r²SCAN gives Ag$_{4}$SnTe$_{4}$ (No. 121) a density of states N(E) averaged over approximately E$_{F}$ ± 0.2 eV of 0.458 states/eV per atom.
GGA-PBEsol predicts that B7N5P2 (I-4m2) has a calculated E$_{g}$ (direct) of 0.857 eV.
Stillinger-Weber (force field) predicts that ZnS (P3m1) (+2% biaxial strain in the (10-10) plane) has a volume of 20.1 Å^3/atom. Measurements on unstrained ZnS (16-layer polytype, P63mc) find a volume of 19.78 Å³/atom (diffraction).
SOGGA11-X predicts that Tl$_{4}$CdHgSi$_{2}$Se$_{8}$ (No. 111) (with the lattice vectors of Tl$_{4}$CdHgSi$_{2}$Te$_{8}$) has a strong-absorption onset (α = 10 μm⁻¹) of 3.656 eV, a reflectance at 589 nm of 17.85 %, a refractive index n (λ = 589 nm) of 2.463, a refractive index n (λ = 193 nm) of 2.371 and an imaginary part of the refractive index at 193 nm of 1.431.
rev-vdW-DF2 gives PICl6 (P-421m) (remark: doubtful) a hole effective mass (harmonic mean over directions) of 6.329 m₀.
HSE predicts that Nb$_{2}$In (No. 139) has a calculated bandgap energy of 0.00 eV.
GGA-PBEsol gives VCr$_{7}$ (No. 139) (remark: without LO-TO splitting) a highest optical phonon frequency at Γ of 350 1/cm.
PBEsol+U gives LaFeO$_{3}$ (No. 74) a largest on-site spin moment of 4.262 Bohr magnetons. As measured, LaFeO3 (orthorhombic perovskite, Pnma) has an ordered moment of 4.6 μB (for Fe).
MS2 gives Pb$_{3}$Sn$_{2}$Se$_{5}$ (No. 139) (+1% equibiaxial strain in (001)) an energy relative to the unstrained structure of 2.347 meV atom⁻¹ and an average in-plane stress (σ$_{xx}$ + σ$_{yy}$)/2 (tensile > 0) of 1.355 GPa.
GGA-PBEsol predicts that LaSb (No. 123) has a G$_{VRH}$ of 20.09 GPa, a Hill-averaged Young's modulus of 54.48 GPa, a C$_{11}$ of 122.7 GPa, a C$_{12}$ of 41.11 GPa, a C$_{13}$ of 34.33 GPa and a C$_{33}$ of 105.3 GPa.
r²SCAN predicts that MnFe2Pt9 (P4/mmm) (remark: not the ground state) has a C$_{13}$ of 196.5 GPa, a C$_{33}$ of 326.3 GPa, a C$_{44}$ of 115.5 GPa, a largest on-site spin moment of 4.175 Bohr magnetons, a VRH Poisson's ratio of 0.329 and a longitudinal wave velocity of the polycrystalline aggregate of 4.498 km s⁻¹.
MACE-MPA-0 (machine-learned potential) gives W2NiPt (Pmmm) a bulk modulus B$_{0}$ of 305 GPa.
r²SCAN predicts that Ti$_{3}$Au$_{2}$In (No. 123) has a density of states N(E) averaged over approximately E$_{F}$ ± 0.2 eV of 0.702 states/eV per atom and an electron spin polarization in an energy window around E$_{F}$ of 15.43 %.
GGA-PBEsol predicts that Mn$_{2}$OsSi (No. 216) has a volume of 11.9 Å^3/atom.
GGA-PBEsol gives HgZn5S5Se (P3m1) a hole effective mass (harmonic mean over directions) of 0.426 m₀, a G$_{VRH}$ of 28.41 GPa, a Hill-averaged Young's modulus of 75.23 GPa, a C$_{11}$ of 107.8 GPa and a C$_{12}$ of 53.43 GPa.
r2SCANh predicts that Ga$_{2}$S$_{3}$ (No. 8) has a calculated E$_{g}$ (direct) of 2.597 eV. Measurements on Ga2S3 (Cc) find a band gap of 3.2 eV.
r²SCAN gives CuCN$_{2}$ (No. 166) (-3% axial strain in the [0001] direction) a volume of 10.1 Å^3/atom. As measured, unstrained CuCN2 (Cmcm) has a volume of 10.86 Å³/atom (diffraction).
vdW-DF-cx predicts that PtNi$_{6}$Cu (No. 123) has a total magnetic moment per atom of 0.46 μ_B/atom.
GGA-PBEsol gives Pb$_{2}$Ta$_{2}$O$_{7}$ (No. 12) a CBM effective mass of 1.01 m₀.
SevenNet-l3i5 (machine-learned potential) predicts that HfCuSi$_{2}$ (No. 129) has a formation energy per atom of -0.48 eV/atom.
r²SCAN predicts that Y$_{3}$SnN (No. 221) has a G$_{VRH}$ of 65.07 GPa, a Hill-averaged Young's modulus of 159.2 GPa, a C$_{11}$ of 186.7 GPa, a C$_{12}$ of 50.23 GPa, a C$_{44}$ of 63.04 GPa and a VRH Poisson's ratio of 0.223.
r2SCAN+D3(BJ) predicts that Sn$_{4}$TeS$_{7}$ (No. 156) (+3% equibiaxial strain in (0001)) (remark: doubtful) has a hole effective mass (harmonic mean over directions) of 4.213 m₀.
PET-OMat-S (machine-learned potential) predicts that Rb$_{2}$FeSe$_{2}$ (No. 72) has a G$_{VRH}$ of 9.02 GPa, a Hill-averaged Young's modulus of 23.22 GPa, a VRH Poisson's ratio of 0.286, a longitudinal wave velocity of the polycrystalline aggregate of 2.791 km s⁻¹, a polycrystalline transverse sound velocity of 1.527 km s⁻¹ and a θ$_{D}$ from the mean sound velocity of 158.0 K.
r2SCAN-L predicts that Pt$_{3}$SSe$_{5}$ (No. 8) (remark: doubtful: it includes the strain energy of another functional's geometry) has a formation energy per atom of -0.40 eV/atom.